Computed values

compound; symmetry; functional; remark; volume [A^3/atom]; experiment
AsAuO4Pb; #2; MACE-MPA-0 (machine-learned potential); doubtful: it relaxed to a cell whose proportions differ from the given one's by over 8%; 18.3; -
NbNi3; #223; rev-vdW-DF2; -; 12.4; NbNi3 (Pmmn): volume 12.32 Å³/atom (diffraction)
Au2S4SnZn; #121; N12-SX; -; 22.6; -
F6FeTa; #225; DFT-PBEsol; -; 16.2; -